Q: What does DFT-r2SCAN give for TiMn2 (Fd-3m) (no spin)?
A: The V/N is 12.4 Å³ per atom.
In the lab, TiMn2 (P63/mmc) shows a volume of 13.27 Å³/atom (diffraction).

Q: What does DFT-r2SCAN give for trigonal Ti₂CrC₂N (P3̄m1)?
A: The ΔE_f is -0.98 eV per atom.

Task: estimate the DFT-PBE result for PbHfO3 (R-3).
Answer: density ρ 7.54 g/cm3, energy relative to competing phases 23 meV/atom and cohesive energy of the solid 6.24 eV per atom

Q: What does DFT-r2SCAN give for hexagonal La₅Pb₃Se (P6₃/mcm)?
A: The bulk modulus K is 53 GPa.

Q: What does r2SCAN+U give for monoclinic Cs₃Mn₂As₂F₁₃ (C2/m)?
A: The largest atomic magnetic moment is 4.22 μB, the net magnetization is 0.00 T and the min(E_non-FM) − E_FM is -15 meV per magnetic atom.

Task: estimate the r2SCAN+rVV10 result for monoclinic MgCdS₂ (P2₁/c).
Answer: magnetic moment per atom 0.00 Bohr magnetons per atom

Task: estimate the DFT-r2SCAN result for monoclinic Ca₂C₃ (C2/m).
Answer: ΔE_f -0.28 eV per atom

Task: estimate the DFT-r2SCAN result for cubic Pb₂Y₂O₇ (Fd3̄m).
Answer: ΔE_f -2.32 eV per atom